DFT results

crystal; symmetry; case; theory; result; measured
half-Heusler LiGaSi; -; -; DFT (r2SCAN); "density 3.52 g/cm³; energy above competing phases 46 meV/atom; cohesive energy 3.24 eV/atom"; -
ordered GaSn0.5Ge0.5S3; Fdd2, No. 43; -; r2SCAN+rVV10; "density 3.68 g/cm³; energy above competing phases 48 meV/atom; cohesive energy 3.80 eV/atom"; density 3.651 g/cm³ (orthorhombic, calculated from X-ray cell)
Sc2V3O8; C2/m, No. 12; -; DFT (r2SCAN); "density 4.37 g/cm³; energy above competing phases 7 meV/atom; cohesive energy 6.57 eV/atom"; -
V3MoO6; R32; -; hybrid DFT (HSE06); computed least direct gap 0.80 eV; -
CuGaSnS4; Imma, No. 74; -; r2SCAN+rVV10; formation energy -0.59 eV per atom; -
ordered CuIn0.5Al0.5SeS; P1, No. 1; -; DFT (r2SCAN); "shear modulus 29 GPa; Young's modulus 77 GPa"; -
AgZnGaTe3; C2221; -; DFT (r2SCAN); "shear modulus 20 GPa; Young's modulus 53 GPa"; -
LiScSe2; R-3m; -; r2SCAN+rVV10; bulk modulus 52 GPa; -
C54-titanium disilicide; -; -; DFT (r2SCAN); bulk modulus 149 GPa; bulk modulus 148.9 GPa (single crystal, Hill average of Nakamura's measured elastic constants)
(NH4)2(H3PO4)(SO4); Pc, No. 7; -; the RPA on formation and cohesion (on r2SCAN's orbitals); "cohesive energy by the RPA 3.73 eV per atom; formation energy by the RPA -1.09 eV per atom"; -
orthorhombic MnNiSi; -; -; DFT (r2SCAN); net magnetic moment 1.02 μB per atom; saturation moment per atom 0.837 μB (orthorhombic Co2P type, powder, Faraday method)
Co2MnSi; P4/mmm, No. 123; -; DFT (r2SCAN); net magnetic moment 1.25 μB per atom; Co2MnSi (Fm-3m): saturation moment per atom 1.225 μB
Ba3Mn2O8; R-3m; -; DFT (r2SCAN); "shear modulus 35 GPa; Young's modulus 91 GPa"; -
RhAu8; I4/mmm, No. 139; -; DFT (r2SCAN); formation energy 0.06 eV per atom; -
HfVGe; I4/mmm, No. 139; (112) slab; DFT (PBEsol); work function 4.36 eV; -
Li2SrSiSe4; I-42m; -; derived from diffusion Monte Carlo on cohesion (with LDA's fixed nodes) and from the RPA on formation and cohesion (on r2SCAN's orbitals); shortfall of the RPA's cohesive energy 0.19 eV per atom; -